DFT results

* CuZn2Al (I4/mmm): DFT (LDA) density of states N(E) averaged over approximately E_F ± 0.2 eV 0.318 states/eV per atom, average electron speed at the Fermi level 11.40 10⁵ m/s
* FeAuZn(001) (P4/nmm), 9.5 Å film: HSE12s density of states N(E) averaged over approximately E_F ± 0.2 eV 0.308 states/eV per atom, spin polarisation of the electronic states near the Fermi level -30.68 %, largest local spin magnetic moment μ_spin 3.263 μB
* HfMoAs (P31m), neutral interstitial O atom (O_i), 27-atom cell, from the pure elements: DFT-HSE06 (remark: doubtful: it includes the strain energy of another functional's geometry) ΔE_f -1.3 eV
* TaW3, (010)-oriented film, about 9 Å thick ({110} on the underlying cubic axes), with Mo for the outermost Ta: DFT-PBEsol avg. NN distance r_NN 2.672 Å, thickness d from the bottommost to the topmost atom 6.626 Å, distance from a substituted site to the nearest host atom in the film 2.637 Å
* La6RhP2S3 (C2/m), neutral P-site vacancy (VP), 36-atom cell: DFT-r2SCAN density of states N(E) averaged over approximately E_F ± 0.4 eV 0.563 states/eV per atom
* AuSn4Sb(001) (C2/c), 5.9 Å film: DFT-r2SCAN work function Φ 4.3 eV
* SbGaO3 (Cm): DFT-HSE06 direction-averaged hole mass m_h (harmonic mean) 1.395 m_e
* RbNaS(100) (P4/nmm), 4.7 Å film: SCAN EA 0.8 eV
* wolframite-type ScTaO4 (P2/c), Lu substituting for Ta, 12.5% Lu: DFT-PBEsol M_tot per cell 2 μB, largest local spin magnetic moment μ_spin 0.231 μB
* CrIr(110) (P4/mmm), 9.3 Å film: DFT-PBEsol (remark: doubtful) avg. NN distance r_NN 2.565 Å, vertical distance between the film's topmost and bottommost nuclei 7.496 Å, minimum distance between any two atoms 2.538 Å
* Y3O4Cl (Cmcm), neutral Cl-site vacancy (VCl), 32-atom cell, from the pure elements: optB86b-vdW (remark: doubtful: it includes the strain energy of another functional's geometry) ΔE_f 4.8 eV
* stannite Cu2CdSnS4 (I-42m), Pb substituting for Sn, 1 in 4: DFT-HSE06 computed energy of the lowest unoccupied state relative to the highest occupied state 0.580 eV
* Ti2GeO6(001) (C2/c), 10.1 Å film: DFT-HSE06 (remark: doubtful: it includes the strain energy of another functional's geometry) surface formation energy 1.2 J/m2
* HfTiS2Se2 (C2/m): HSE06+D3 volume 22 Å^3/atom
* Li3SmBi2 (P-3m1): PET-OMat-S (machine-learned potential) volume 24 Å^3/atom; vs experiment: volume 22.88 Å³/atom (200 K, diffraction)
* Mn2HfWO8 (Cmmm): PET-OMat-S (machine-learned potential) (remark: not the ground state) volume 12 Å^3/atom
* CsK3Ta3BiO12 (R-3m): DFT-PBEsol (remark: doubtful) direction-averaged hole mass m_h (harmonic mean) 1.437 m_e
* Zr4PtSi (P4/mcc), neutral Pt-on-Zr antisite defect (PtZr), 24-atom cell: DFT-HSE06 density of states N(E) averaged over approximately E_F ± 0.4 eV 0.664 states/eV per atom
* double perovskite LiLa2NbO6(010), 5.8 Å film: SevenNet-l3i5+D3(BJ) (machine-learned potential) surface formation energy 1.2 J/m2
* LuRhSn (P-62m), (10-10) surface, 13.0 Å film: r2SCAN+SOC (remark: doubtful: it includes the strain energy of another functional's geometry) surface formation energy 1.5 J/m2
* In3Cu2Co2Sb3 (P3m1), Ru atom occupying a Co lattice site (RuCo) (next to 1 Cu, 1 In and 6 Sb), 1 in 6: r2SCAN-L density of states N(E) averaged over approximately E_F ± 0.4 eV 0.470 states/eV per atom
* TiVWFe7Co2 (Cm): DFT-r2SCAN (remark: doubtful) computed band gap E_g 0.0 eV
* Ca4GeS5 (I4), (100) surface, 13.3 Å film: HLE16 EA 2.5 eV
* Fe6SiGe2 (P31m), neutral Fe-site vacancy (VFe) (13-fold site), 27-atom cell, from the pure elements: DFT-PBEsol ΔE_f 1.0 eV
* As8Te3 (C2/m), neutral As vacancy (site 3 of 4), 33-atom cell, Te-rich: r2SCAN+D3(BJ) ΔE_f 0.3 eV
* Mg4Zn3(0001) (P63/m), 9.2 Å film: DFT-PBEsol density of states N(E) averaged over approximately E_F ± 0.2 eV 0.361 states/eV per atom
* L1₁-ordered PtCu: TASK density of states N(E) averaged over approximately E_F ± 0.4 eV 0.432 states/eV per atom
* AuGeP2(110) (I-42d), 9.8 Å film: DFT-HSE06 work function Φ 5.2 eV
* Cu2SiSeTe2(010) (Cmc21), 10.5 Å film: DFT-HSE06 computed direct band gap 0.522 eV
* clinopyroxene NaScGe2O6: DFT-HSE06 minimum distance between any two atoms 1.717 Å
* CdI2-type calcium diiodide, 2D form, 4 layers: HSE06+D3 computed band gap E_g 4.9 eV; vs experiment: bulk CaI2 (P-3m1): band gap 6.0 eV
* KRhTe2 (R-3m), Mn atom occupying a Rh lattice site (MnRh), 1 in 7: DFT-PBEsol ΔE_sub 1.0 eV